First-principles data

With GGA-PBE, we obtain for LuFe4B (P6/mmm, No. 191) a heat of formation of -0.27 eV/atom.
Calculations on Ba2ZrSnO6 (Fm-3m) with GGA-PBE yield a lattice parameter a of 8.392 Å, a volumetric mass density of 6.525 g/cm³ and an avg. NN distance rNN of 2.270 Å.
Calculations on NiMn (Amm2, No. 38) with GGA-PBEsol yield a near-Fermi-level density of states (DOS, window half-width ≈ 0.4 eV) of 1.271 states/eV per atom and a largest local magnetic moment (spin contribution) of 1.940 μ_B.
With GGA-PBEsol, we obtain for SrInCrO4 (I4mm, No. 107) (remark: not the ground state) a near-Fermi-level density of states (DOS, window half-width ≈ 0.2 eV) of 0.256 states/eV per atom, an electron spin polarization in an energy window around EF of 74.82 % and a largest local magnetic moment (spin contribution) of 2.459 μ_B.
Calculations on ordered YSc0.5Ga0.5N2 (P2/m, No. 10) with GGA-PBEsol yield a heat of formation of -1.40 eV/atom.
Calculations on LaZnSn (Ima2, No. 46) (under uniaxial strain of -0.8% in the [010] direction) with revPBE yield a near-Fermi-level density of states (DOS, window half-width ≈ 0.2 eV) of 0.580 states/eV per atom.
With PET-OMat-S (machine-learned potential), we obtain for InCo (Pm-3m, No. 221) an average volume per atom of 15.3 Å³ per atom.
With HSE06@PBE, we obtain for CdHgS2 (Cm) (+0.5% uniaxial strain along [100]) a calculated bandgap of 1.17 eV.
With HSE, we obtain for ZrSnS4 (P3m1, No. 156) a calculated bandgap of 1.80 eV.
With EAM (force field), we obtain for L10 NiFe (under uniaxial strain of +1.5% in the [100] direction) an average volume per atom of 10.4 Å³ per atom. Experimentally, unstrained NiFe (P4/mmm) has a volume of 11.49 Å³/atom (diffraction).
With GGA-PBE, we obtain for Tm3FeCo2Si6 (Immm, No. 71) a heat of formation of -0.63 eV/atom.
With GW (G₀W₀@PBE), we obtain for wurtzite GaN (P63mc) (+1% biaxial strain in the (0001) plane) a calculated bandgap of 2.66 eV. Measurements on unstrained GaN (wurtzite, P63mc) find a band gap of 3.45 eV (298 K).
With PBE+D3(BJ), we obtain for HgZnBiI (P3m1, No. 156) a lowest optical-branch frequency at the BZ center (negative for an imaginary mode) of 32.99 cm^-1.
Calculations on ordered Cd0.5Hg0.5Te (P-4m2, No. 115) with r²SCAN yield an average volume per atom of 35.4 Å³ per atom.
Calculations on IrCu (P-6m2, No. 187) (using the CoCu cell parameters) with GGA-PBE yield a near-Fermi-level density of states (DOS, window half-width ≈ 0.2 eV) of 0.925 states/eV per atom and a Fermi velocity averaged over the Fermi surface of 3.784 10⁵ m/s.
Calculations on BAl5N5P (P3m1, No. 156) with GGA-PBEsol yield a calculated minimum direct band gap of 1.650 eV.